Q: What does r²SCAN give for SrZnB₂O₅ (C2, no. 5)?
A: The electron band mass is 0.50 m0.

Q: What does optB86b-vdW give for hcp Cd (P63/mmc) (at 3 GPa)?
A: The volume per atom is 20.7 A^3/atom.
In the lab, Cd (P63/mmc) at ambient pressure shows a volume of 21.59 Å³/atom (diffraction).

Q: What does LC-ωPBE give for ZrRu₂Si (Fm3̄m, no. 225) (at a pressure of 3 GPa)?
A: The calculated minimum direct band gap is 5.221 eV.

Task: estimate the HSE12s result for CaSc₂Pt₃ (P4/mmm, no. 123).
Answer: electronic DOS in a window of about ±0.2 eV centered on the Fermi energy 0.447 states/eV per atom

Task: estimate the r2SCAN+SOC result for YPd2Al (P63/mmc) (at 12 GPa).
Answer: electronic DOS in a window of about ±0.2 eV centered on the Fermi energy 0.515 states/eV per atom

Q: What does r2SCAN+D3(BJ) give for Ba₂AlInO₅ (Fmm2, no. 42)?
A: The electron band mass is 0.49 m0.

Q: What does HSE give for AgCuAl₂Te₄ (I4̄, no. 82) ((100) plane strained biaxially by +2%)?
A: The calculated energy gap is 1.93 eV.

Q: What does HISS give for Mg₂CdZnO₄ (Cm, no. 8) ((001) plane strained biaxially by +1%)?
A: The calculated energy gap is 3.80 eV.